Computed values

Au₃Eu (space group Fm-3m, No. 225) was studied in PET-OMat-S (machine-learned potential), where its E_f equals -0.56 eV atom⁻¹. Within PET-OMAD-S (machine-learned potential), HgSn₃ (space group P6₃/mmc, No. 194) is found to have an E_f of 0.03 eV atom⁻¹. Within revPBE, Ge₂PbSn₃ (space group P3m1, No. 156) is found to have an E_f of 0.15 eV atom⁻¹. Within SevenNet-l3i5 (machine-learned potential), Cl₈HgK₄Zn (space group Pm, No. 6) is found to have an E_f of -1.56 eV atom⁻¹. O₅SnW (space group I4mm, No. 107) was studied in GGA-PBE, where its E_f equals -1.72 eV atom⁻¹. Within PET-OMat-S (machine-learned potential), SeSn₂Te₇W₂ (space group P3m1, No. 156) (remark: doubtful: it includes the strain energy of another functional's geometry) is found to have an E_f of -0.02 eV atom⁻¹. Al₃As₃GaSb (space group Ima2, No. 46) was studied in GGA-PBE (remark: doubtful: it includes the strain energy of another functional's geometry), where its E_f equals -0.36 eV atom⁻¹. Within optB88-vdW, lead metastannate (PbSnO₃) (space group Amm2, No. 38) is found to have an E_f of -1.63 eV atom⁻¹. HfO₆SnSr₂ (space group Fm-3m, No. 225) was studied in LDA (remark: doubtful: it includes the strain energy of another functional's geometry), where its E_f equals -3.23 eV atom⁻¹. molybdenum mononitride (MoN) (space group I4/mmm, No. 139) was studied in PET-MAD-S 1.6 (machine-learned potential) (remark: doubtful: it includes the strain energy of another functional's geometry), where its E_f equals -0.25 eV atom⁻¹. Experiment gives MoN (phase not stated) a formation enthalpy of -17 kcal/mol, or -0.369 eV/atom. Within SCAN, Ca₂O₆SnTi (space group I4/m, No. 87) (remark: doubtful: it includes the strain energy of another functional's geometry) is found to have an E_f of -2.99 eV atom⁻¹. Ge₃La₂MgSi₃ (space group Amm2, No. 38) was studied in SevenNet-0 (machine-learned potential) (remark: doubtful: it relaxed to a cell whose proportions differ from the given one's by over 8%), where its E_f equals -0.34 eV atom⁻¹. Within GGA-PBE, AlC₂Zr (space group P4/mmm, No. 123) is found to have an E_f of -0.02 eV atom⁻¹. PdPtSTe (space group R3m, No. 160) was studied in PET-OMat-S (machine-learned potential) (remark: doubtful: it includes the strain energy of another functional's geometry), where its E_f equals -0.12 eV atom⁻¹. Within GGA-PBE, barium titanate (BaTiO₃) (space group P6₃/mmc, No. 194) is found to have an E_f of -2.96 eV atom⁻¹. Measurements on BaTiO3 (P4mm) find a formation enthalpy of -1660 kJ/mol, or -3.441 eV/atom (298 K, Barin's thermochemical tables). Within PET-OMAD-S (machine-learned potential), Ag₃Ga₄ (space group I4/mmm, No. 139) is found to have an E_f of 0.01 eV atom⁻¹. Cu₄LuPt (space group F-43m, No. 216) was studied in PET-OMat-S (machine-learned potential), where its E_f equals -0.42 eV atom⁻¹. Within LDA, AgNaO (space group P-42m, No. 111) (remark: doubtful: it includes the strain energy of another functional's geometry) is found to have an E_f of -0.72 eV atom⁻¹. Within PET-OMat-S (machine-learned potential), Co₃Fe₈Ni (space group Pm-3m, No. 221) is found to have an E_f of 0.48 eV atom⁻¹. Al₂LaLuO₆ (space group R32, No. 155) was studied in AM05 (remark: doubtful: it includes the strain energy of another functional's geometry), where its E_f equals -3.32 eV atom⁻¹. Within r²SCAN, AuCu₃Sn₄ (space group C2/m, No. 12) (remark: doubtful: it includes the strain energy of another functional's geometry) is found to have an E_f of -0.04 eV atom⁻¹. Within GGA-PBEsol, Zr2SiGeO8 (space group Pmmm) is found to have an E_f of -2.69 eV atom⁻¹. Within GGA-PBE, Fe2RuPd (space group P4/mmm) (remark: not the ground state) is found to have an E_f of 0.08 eV atom⁻¹. Within PBEsol+D3(BJ), Au2Ga (space group I4/mmm) is found to have an E_f of -0.17 eV atom⁻¹.